Computed values

DFT (LDA) predicts that TiSnO4 (Cmmm) has a computed smallest direct gap of 1.530 eV.
PBE+D3(BJ) gives a 2D slab of TaWS4 (Cm) (layer count 2) a density of states within about 0.2 eV of the Fermi level of 0.303 states/eV per atom.
DFT (LDA) gives rutile (titanium(IV) oxide) a formation energy of -3.40 eV per atom. As measured, it has a formation enthalpy of -944 kJ/mol, or -3.261 eV/atom (rutile, 298 K).
DFT-PBEsol predicts that Fe2InSb (P-6m2) has a formation energy of 0.03 eV per atom.
PBE+D3(BJ) gives As substituting for S in Pt2SSe2Te (P3m1) (1 in 4) a density of states within about 0.4 eV of the Fermi level of 0.279 states/eV per atom.
DFT-HSE06 gives fluorite ceric oxide a computed widest gap near the Fermi level of 3.643 eV and a computed gap between filled and empty levels of 3.643 eV. When it is measured, the band gap is 3.23 eV (fluorite, diffuse reflectance).
vdW-DF-cx predicts that the PtPdSi(100) surface (I-4m2) (t_film = 10.1 Å) has a work function of 5.08 eV.
HSE06@PBE gives the YAl3N4(010) surface (Cm) (t_film = 6.6 Å) a computed smallest direct gap of 3.178 eV.